r²SCAN predicts that the neutral V_{Rh} defect in Rh4MgGe6 (I-42m) (33-atom cell) has a N(E) within ~0.4 eV of E_F of 0.272 states/eV per atom.
PBEsol gives ZnAg4 (C2/m) a N(E) within ~0.2 eV of E_F of 0.266 states/eV per atom, a Hill shear modulus of 26.76 GPa, a Hill-averaged Young's modulus of 74.63 GPa, a Poisson's ratio (Voigt–Reuss–Hill average) of 0.394, a longitudinal sound velocity v_l (polycrystalline) of 3.872 km s⁻¹ and an isotropic aggregate V_S of 1.617 km s⁻¹.
HSE06 gives AuLaAs(11-20) (P3m1) (6.6 Å film) a theoretical band gap of 0.0 eV.
vdW-DF-cx gives Zn2Cu4Y(100) (I4/mmm) (12.7 Å film) a N(E) within ~0.2 eV of E_F of 0.390 states/eV per atom.
PBEsol gives the La_{Ba} defect in EuBa2SbO6 (Fm-3m) (1 in 8) a N(E) within ~0.4 eV of E_F of 0.720 states/eV per atom, an electron spin polarization in an energy window around E_F of 100 %, a total magnetization of the cell of 25 μ_B and a maximum atom-resolved spin moment of 6.117 μ_B.
BEEF-vdW gives Ru2Cr(001) (C2/m) (18.1 Å film) a magnetization M of 0.2 μB/atom.
HSE06 predicts that the Zr_{Ta} defect (site 3 of 3) in Mo3Ta5 (C2/m) (1 in 15) has a substitution energy E_sub of 0.8 eV.
PBEsol gives Cu5Co2(100) (C2/m) (12.3 Å film) a magnetization M of 0.4 μB/atom.
HLE17 predicts that Cs2NH5 (Cm) has a hole effective mass m_h* harmonically averaged over directions of 1.696 m_e.
optB86b-vdW gives YPo (Fm-3m) a cell volume per atom of 31 Å3/atom. In experiments on it, the volume is 30.53 Å³/atom (diffraction).
PBEsol predicts that the neutral V_{Ba} defect (next to 2 Ba, 6 Ca and 4 Sr) in Ca8Sr3Ba3 (P-1) (28-atom cell, from the pure elements) has a defect formation enthalpy ΔH_f of 1.0 eV.
PET-OMat-S (machine-learned potential) gives Mo2TiSi6 (C222) a ΔH_f of -0.5 eV atom⁻¹.
PBEsol gives a neutral H interstitial in Mg2Ni3In3 (P63/mcm) (32-atom cell) a N(E) within ~0.4 eV of E_F of 0.344 states/eV per atom.
r²SCAN gives a (001) film of ScSe2 (about 10 Å thick, with Te for the outermost Se) an electron affinity of 3.8 eV.
HSE06 gives CoHfSi2 (Cmcm) a N(E) within ~0.2 eV of E_F of 0.298 states/eV per atom.
vdW-DF2 gives the As_{Si} defect in Ba2Si (dibarium silicide) (Pnma) (1 in 8) a theoretical energy of the lowest unoccupied state relative to the highest occupied state of 0.000 eV.
r²SCAN+D3(BJ) gives the (11-20) surface of Ti6NO2 (P-31m) (5.1 Å film) a N(E) within ~0.2 eV of E_F of 1.232 states/eV per atom.
PBEsol gives the Co_{Fe} defect in Fe2UP2 (I4/mmm) (1 in 10) a substitution energy E_sub of 0.1 eV.
SevenNet-0 (machine-learned potential) gives V2NbC2(11-20) (R-3m) (6.0 Å film) a specific surface energy of 2.9 J/m^2.
SCAN gives the Ru_{Si} defect in fluorite-type nickel disilicide (1 in 16) (remark: doubtful: it includes the strain energy of another functional's geometry) a substitution energy E_sub of 0.4 eV.
r²SCAN predicts that Ga2GeTe (I-42d) has a bulk modulus K of 53 GPa.
PBEsol gives CoRhNb2(110) (P4/mmm) (7.9 Å film) a specific surface energy of 2.7 J/m^2.
optB88-vdW predicts that PdIrHfSc (F-43m) has a N(E) within ~0.4 eV of E_F of 0.680 states/eV per atom.
r²SCAN+D3(BJ) gives the Sb_{Se} defect in GaPSe4 (P-42c) (1 in 32) a substitution energy E_sub of 1.5 eV.